{"formula": "SiSn", "sg": "P6₃mc", "xc": "DFT-r2SCAN", "mean atomic volume [Å³/atom]": 27.2}
{"formula": "AlCu", "sg": "R-3m", "expt.": "AlCu (C2/m): volume 14.03 Å³/atom (diffraction)", "xc": "DFT-PBE", "mean atomic volume [Å³/atom]": 13.8}
{"formula": "CuCoPtNi", "sg": "Pmmm", "xc": "PET-OMat-S (machine-learned potential)", "mean atomic volume [Å³/atom]": 12.4}
{"formula": "NaMgGa₈", "sg": "C2/m", "xc": "PET-MAD-S 1.6 (machine-learned potential)", "mean atomic volume [Å³/atom]": 19.3}
{"formula": "AlB₃N₃As", "sg": "Pmm2", "xc": "MACE-MPA-0+D3(BJ) (machine-learned potential)", "mean atomic volume [Å³/atom]": 11.9}
{"formula": "K2GeO3", "sg": "C2/c", "xc": "MACE-MPA-0 (machine-learned potential)", "mean atomic volume [Å³/atom]": 20.1}
{"formula": "Li2SnSi", "sg": "P63/mmc", "case": "at 2 GPa", "xc": "PET-MAD-S 1.6 (machine-learned potential)", "mean atomic volume [Å³/atom]": 19.4}
{"formula": "CdZn4Se5", "sg": "I-4m2", "xc": "DFT-PBE", "mean atomic volume [Å³/atom]": 25.5}
{"formula": "MnTiO₂Br₂", "sg": "Pmm2", "case": "(001) biaxial strain, ε = +1%", "xc": "rev-vdW-DF2", "mean atomic volume [Å³/atom]": 18.9}
{"formula": "Se (elemental selenium)", "sg": "C2/m", "case": "at p = 0.5 GPa", "expt.": "Se (P21/c) at ambient pressure: volume 30.13 Å³/atom (diffraction)", "xc": "DFT-r2SCAN", "mean atomic volume [Å³/atom]": 22.7}
{"formula": "TaWMo2Se8", "sg": "Pmm2", "case": "+1.5% biaxial strain in the (010) plane", "xc": "r2SCAN+D3(BJ)", "mean atomic volume [Å³/atom]": 21.3}
{"formula": "monoclinic tungstia", "sg": "P2₁/c", "expt.": "volume 13.24 Å³/atom (diffraction)", "xc": "CHGNet 0.3.0 (machine-learned potential)", "remark": "doubtful", "mean atomic volume [Å³/atom]": 14.5}
{"formula": "TlGaSeTe", "sg": "Pm", "xc": "DFT (LDA)", "mean atomic volume [Å³/atom]": 27.0}
{"formula": "HfTi₂NbN₄", "sg": "Pmm2", "case": "at p = 6 GPa", "xc": "DFT-PBE", "mean atomic volume [Å³/atom]": 10.3}
{"formula": "MnNiCl₄", "sg": "Cmmm", "xc": "PET-OMat-S (machine-learned potential)", "mean atomic volume [Å³/atom]": 21.1}
{"formula": "HfZr₃O₈", "sg": "P4̄m2", "case": "-0.8% strain applied along the [001] axis", "xc": "MACE-MPA-0 (machine-learned potential)", "mean atomic volume [Å³/atom]": 11.6}
{"formula": "Ba₂TiPbO₆", "sg": "Amm2", "case": "(100) biaxial strain, ε = +3.6%", "xc": "DFT-PBEsol", "mean atomic volume [Å³/atom]": 15.1}
{"formula": "Hf2Ta3WC6", "sg": "C2", "case": "+1% uniaxial strain along [100]", "xc": "DFT-PBE", "mean atomic volume [Å³/atom]": 11.5}
{"formula": "AlB3As4", "sg": "P-43m", "xc": "DFT-PBEsol", "mean atomic volume [Å³/atom]": 15.9}
{"formula": "LaPbAlNbO₆", "sg": "F4̄3m", "case": "(001) biaxial strain, ε = -1.5%", "xc": "PET-MAD-S 1.6 (machine-learned potential)", "mean atomic volume [Å³/atom]": 11.8}
{"formula": "SnSi₄C₅", "sg": "R3m", "case": "(101̄0) biaxial strain, ε = +1.5%", "xc": "PET-MAD-S 1.6 (machine-learned potential)", "mean atomic volume [Å³/atom]": 11.8}
{"formula": "Sr₂NbTiO₆", "sg": "P4/mmm", "case": "(100) biaxial strain, ε = +4.5%", "xc": "DFT (LDA)", "mean atomic volume [Å³/atom]": 13.0}
{"formula": "PtNi₃Si₄", "sg": "P2₁", "case": "+4.5% strain applied along the [001] axis", "xc": "DFT-PBE", "mean atomic volume [Å³/atom]": 13.2}
{"formula": "LiNa₂SbI₆", "sg": "P4/m", "xc": "PET-MAD-S 1.6 (machine-learned potential)", "mean atomic volume [Å³/atom]": 38.6}
{"formula": "SrTiO₃ (strontium titanium trioxide)", "sg": "Amm2", "case": "(010) biaxial strain, ε = +1%", "expt.": "unstrained SrTiO3 (Pm-3m): volume 11.91 Å³/atom (diffraction)", "xc": "rigid-ion Morse (force field)", "remark": "doubtful", "mean atomic volume [Å³/atom]": 12.2}
{"formula": "HfZrO4", "sg": "Cmmm", "xc": "r2SCAN+D3(BJ)-ATM", "mean atomic volume [Å³/atom]": 12.7}
{"formula": "ZrTi₃Si₄", "sg": "Pmc2₁", "case": "ordering with Pmc21 symmetry, 30% of pairs unlike", "xc": "DFT-PBEsol", "mean atomic volume [Å³/atom]": 15.3}
{"formula": "Cd₄Se₂STe", "sg": "Pmm2", "xc": "DFT-r2SCAN", "mean atomic volume [Å³/atom]": 29.4}
{"formula": "Hf₂ZrTiO₈", "sg": "C2/m", "xc": "DFT-PBE", "mean atomic volume [Å³/atom]": 12.3}
{"formula": "C54 titanium disilicide", "sg": "Fddd", "case": "at p = 6 GPa", "expt.": "TiSi2 (Fddd) at ambient pressure: volume 14.14 Å³/atom (diffraction)", "xc": "MS2", "mean atomic volume [Å³/atom]": 13.4}
{"formula": "NaLiTe₂", "sg": "P6₃/mmc", "xc": "DFT-PBE", "mean atomic volume [Å³/atom]": 29.7}
{"formula": "hexagonal diamond Si", "sg": "P63/mmc", "case": "+0.5% uniaxial strain along [1-100]", "expt.": "unstrained Si (Fd-3m): volume 20.02 Å³/atom (298 K, diffraction)", "xc": "SCC-DFTB (tight binding)", "mean atomic volume [Å³/atom]": 20.4}